Calculated properties

We ran r²SCAN+rVV10 on a (001) slab of AgVO₂(OH)₂ (C2/c) and found that its surface energy per unit area is 0.3 J/m^2. We ran DFT (r2SCAN) on Pd₅Pb₂Ge (Pbam) and found that its ρ_calc is 11.97 g cm⁻³, its decomposition energy ΔEd (compound minus competing phases) is 102 meV/atom, its cohesive energy of the solid is 4.03 eV/atom and its Fermi-level density of states is 0.45 per eV per atom. When zircon-type titanium orthosilicate is calculated with r²SCAN+U, the calculated min. direct gap is 3.25 eV. When RbLiO₂ (C2/m) is calculated with r²SCANh, the E_form is -1.3 eV/atom. We ran r²SCAN+rVV10 on the (110) surface of K2Cd3Te4 (C2/c) and found that its surface energy per unit area is 0.3 J/m^2. When NaSr₄Ni₆Zn₂Si (P3̄m1) is calculated with r²SCAN+rVV10, the shear elastic modulus is 18 GPa and the Young modulus is 47 GPa. When TiTa₅Re₁₀N₂₄ (C2/m) is calculated with DFT-PBEsol, the ρ_calc is 12.06 g cm⁻³, the decomposition energy ΔEd (compound minus competing phases) is -12 meV/atom and the Fermi-level density of states is 0.30 per eV per atom. When a (301) slab of Cu₄Mg₄NiO₉ (Imm2) is calculated with DFT (r2SCAN), the surface energy per unit area is 0.9 J/m^2. When ZrIr₂Zn (P4/mmm) is calculated with DFT (r2SCAN), the calculated E_gap is 0.0 eV. We ran r²SCAN+rVV10 on a (011̄) slab of KHTe₂O₆F₂ (P1) (remark: may be polar) and found that its surface energy per unit area is 0.4 J/m^2. We ran DFT (r2SCAN) on a (001) slab of MgScGaO₄ (P2/m) and found that its ionization potential (IP) is 7.1 eV. When NaY₂BiS₂ (P3̄m1) is calculated with DFT (r2SCAN), the ρ_calc is 5.11 g cm⁻³, the decomposition energy ΔEd (compound minus competing phases) is 64 meV/atom and the cohesive energy of the solid is 4.66 eV/atom. When a (010) slab of Li₃Ti₃W₅Os₅Ir₃Si₈ (Amm2) is calculated with DFT (r2SCAN), the surface energy per unit area is 2.4 J/m^2. When KBeP (P6₃/mmc) is calculated with hybrid DFT (HSE06), the calculated min. direct gap is 2.02 eV. We ran rev-vdW-DF2 on In3RhS6 (Fdd2) and found that its ρ_calc is 4.83 g cm⁻³ and its decomposition energy ΔEd (compound minus competing phases) is 32 meV/atom. We ran a search for surface states (r²SCAN) on aluminium selenide (Al₂Se₃) (Cc) (face: (0 1 0)) and found that its calculated total extent of surface states into the band gap is 0.35 eV, its calculated extent of occupied surface states into the band gap is 0.02 eV and its calculated extent of unoccupied surface states into the band gap is 0.32 eV. In experiments on BaCl2 (Pnma), the volume is 29.24 Å³/atom (diffraction). We ran DFT (r2SCAN) on cotunnite-type barium dichloride and found that its cell volume per atom is 30 Å^3/atom. We ran r²SCAN+rVV10 on LiAlZr₆I₁₂ (R3̄) and found that its net magnetic moment μ is 0.0 μ_B/atom. We ran DFT (r2SCAN) on Cu₄Mg₇PtAl₄Se₁₆ (P4̄) and found that its largest site-resolved magnetic moment is 0.70 μ_B, its saturation magnetization is 0.00 T and its E(lowest non-FM order) − E(FM) is -53 meV per magnetic atom. We ran r²SCAN+rVV10 on PrCdPSe (P3m1) and found that its shear elastic modulus is 22 GPa and its Young modulus is 60 GPa. When a (211) slab of cadmium oxyorthosilicate (Cd₃SiO₅) (P4₂/mcm) is calculated with DFT (r2SCAN) (remark: may be polar), the surface energy per unit area is 0.8 J/m^2. When Ba₂₀AgW₆ReO₄₂ (R3̄) is calculated with r²SCANh, the E_form is -2.8 eV/atom. We ran DFT (r2SCAN) on MgPt₂Al (Fm3̄m) and found that its cell volume per atom is 15 Å^3/atom. We ran DFT (r2SCAN) on Hf₃Al₃C₅ (P6₃/mmc) and found that its cell volume per atom is 12 Å^3/atom.